Cu2HgGeTeS2Se in Cm | LDA (remark: doubtful: it includes the strain energy of another functional's geometry) | alloy formation enthalpy from the Cm parent compounds Cu2HgGeS3Se and Cu2HgGeTe3Se: 25.86 meV atom⁻¹
intermetallic MnAl in Pm-3m, +1.6% biaxial strain in the (110) plane, other dimensions held | r²SCAN | lowest zone-centre optic mode frequency (negative when imaginary): 283.1 cm-1
NaAgIn2Se3Te in P1 | LMBJ | calculated band gap Eg: 1.72 eV
intermetallic MgZr3 in I4/mmm, +1.5% biaxial strain in the (001) plane | PBEsol | calculated band gap Eg: 0.00 eV
Ti2PtNiGe2 in P-4m2 | PET-OMat-S (machine-learned potential) | elastic stiffness constant C44: 81.75 GPa | polycrystalline Poisson's ratio ν (Hill average): 0.292 | aggregate compressional wave velocity VP: 5.321 km s⁻¹ | isotropic aggregate VS: 2.881 km s⁻¹ | Debye temperature ΘD from the average sound velocity: 375.4 K
In2Ga3BSb6 in Pmm2 | PBEsol | average volume per atom: 28.4 Å³ per atom
Cr2Ni in Fd-3m | PBEsol (remark: without LO-TO splitting) | maximum zone-center phonon frequency (no LO-TO splitting): 348 cm-1
Sc2O2S in P-3m1, -3% uniaxial strain along [0001] | PET-OMat-S+D3(BJ) (machine-learned potential) | average volume per atom: 13.2 Å³ per atom; vs observed: unstrained Sc2O2S (P63/mmc): volume 13.43 Å³/atom (diffraction)